First-principles data

Q: What does DFT-PBE give for Y2Hf2ZrTi3 [Fmm2]?
A: The average volume per atom is 22.9 Å³/atom.

Q: What does PET-OMat-S (machine-learned potential) give for In2Al5Ga3Sb10 [Pm]?
A: The average volume per atom is 31.4 Å³/atom.

Q: What does PET-OMat-S (machine-learned potential) give for NbRh [P4/mmm, No. 123]?
A: The average volume per atom is 16.0 Å³/atom.
Experiment gives NbRh (P4/mmm) a volume of 15.38 Å³/atom (diffraction).

Q: What does DFT-PBE give for Ga5Sb2P2As [P1, No. 1]?
A: The average volume per atom is 24.7 Å³/atom.

Task: estimate the MACE-MPA-0 (machine-learned potential) result for Ru2NiAl3 [Cmmm, No. 65].
Answer: average volume per atom 13.1 Å³/atom

Q: What does PET-OMAD-S (machine-learned potential) give for YSe [Immm, No. 71]?
A: The average volume per atom is 23.0 Å³/atom.
Experimentally, YSe (Fm-3m) has a volume of 23.19 Å³/atom (diffraction).

Task: estimate the SevenNet-l3i5+D3(BJ) (machine-learned potential) result for Sb4SeSTe4 [Pm, No. 6].
Answer: average volume per atom 29.6 Å³/atom

Q: What does DFT-PBEsol give for defect stannite ZnIn2Se4 [I-42m]?
A: The average volume per atom is 26.6 Å³/atom.
As measured, ZnIn2Se4 (I-4) has a volume of 26.60 Å³/atom (diffraction).

Q: What does PET-MAD-S 1.6 (machine-learned potential) give for CuInSSe [R3m]?
A: The average volume per atom is 22.7 Å³/atom.

Q: What does EAM (force field) give for L12 PtAu3?
A: The average volume per atom is 17.2 Å³/atom.

Task: estimate the DFT-PBE result for PbSnSTe [R3m].
Answer: average volume per atom 30.4 Å³/atom

Q: What does GFN1-xTB (tight binding) give for Sn2GeSi5 [Pm, No. 6]?
A: The average volume per atom is 24.5 Å³/atom.

Task: estimate the PET-OMAD-S (machine-learned potential) result for CaZrBi2 [R-3m, No. 166].
Answer: average volume per atom 28.9 Å³/atom

Q: What does GFN1-xTB (tight binding) give for wurtzite GaAs [P63mc]?
A: The average volume per atom is 24.1 Å³/atom.
Measurements on GaAs (F-43m) find a volume of 22.59 Å³/atom (diffraction).

Q: What does DFT-PBE give for YBiGa2O6 [R3, No. 146]?
A: The average volume per atom is 12.1 Å³/atom.

Q: What does PET-OMat-S (machine-learned potential) give for fluorite-type PtAl2 [Fm-3m, No. 225]?
A: The average volume per atom is 17.6 Å³/atom.
Experimentally, PtAl2 (Fm-3m) has a volume of 17.20 Å³/atom (diffraction).

Q: What does MACE-MPA-0 (machine-learned potential) give for Ag7AuZn8 [Pm-3m, No. 221]?
A: The average volume per atom is 16.1 Å³/atom.

Task: estimate the DFT (LDA) result for PdAuSn8 [C222, No. 21].
Answer: average volume per atom 24.0 Å³/atom

Task: estimate the MACE-MPA-0 (machine-learned potential) result for AlB3P4 [P-43m, No. 215].
Answer: average volume per atom 13.3 Å³/atom

Task: estimate the PET-OMat-S (machine-learned potential) result for ScNbSi2 [Pmn21, No. 31].
Answer: average volume per atom 16.6 Å³/atom

Q: What does DFT-PBE give for CuO [P42/mmc, No. 131]?
A: The average volume per atom is 11.2 Å³/atom.
In experiments on CuO (C2/c), the volume is 9.85 Å³/atom (diffraction).

Q: What does MACE-MPA-0 (machine-learned potential) give for Rb2Sn2O3 [R-3m]?
A: The average volume per atom is 25.4 Å³/atom.
Measurements on Rb2Sn2O3 (R-3m) find a volume of 23.07 Å³/atom (diffraction).

Task: estimate the DFT-PBEsol result for LaCN2Cl [P21/m, No. 11].
Answer: average volume per atom 15.5 Å³/atom
When it is measured, the volume is 15.92 Å³/atom (diffraction).

Q: What does MACE-MPA-0 (machine-learned potential) give for Nb3Ni8 [C2/m, No. 12]?
A: The average volume per atom is 12.8 Å³/atom.

Q: What does PET-OMAD-S (machine-learned potential) give for beta-W?
A: The average volume per atom is 15.9 Å³/atom.
As measured, it has a volume of 16.42 Å³/atom (diffraction).

Q: What does DFT-PBEsol give for Na4Fe2ZnCdAs4 [I-42m, No. 121] (remark: not the ground state)?
A: The average volume per atom is 19.7 Å³/atom.

Task: estimate the SCAN result for gray As [R-3m, No. 166].
Answer: average volume per atom 21.7 Å³/atom
In experiments on it, the volume is 21.53 Å³/atom (diffraction).

Task: estimate the DFT-PBE result for Sr2Pd4As2BiP [P4mm, No. 99].
Answer: average volume per atom 21.4 Å³/atom

Q: What does PBE+D3(BJ) give for GaS [P63mc, No. 186]?
A: The average volume per atom is 21.7 Å³/atom.
When GaS (P63/mmc) is measured, the volume is 21.57 Å³/atom (diffraction).

Q: What does PET-OMat-S (machine-learned potential) give for CoNiSe4 [P2/m]?
A: The average volume per atom is 17.7 Å³/atom.

Task: estimate the DFT-PBEsol result for MoB [I41/amd, No. 141].
Answer: average volume per atom 10.1 Å³/atom
Experimentally, it has a volume of 10.23 Å³/atom (diffraction).

Task: estimate the DFT-r2SCAN result for Ti4CoIr3Sb4 [P-43m, No. 215].
Answer: average volume per atom 18.7 Å³/atom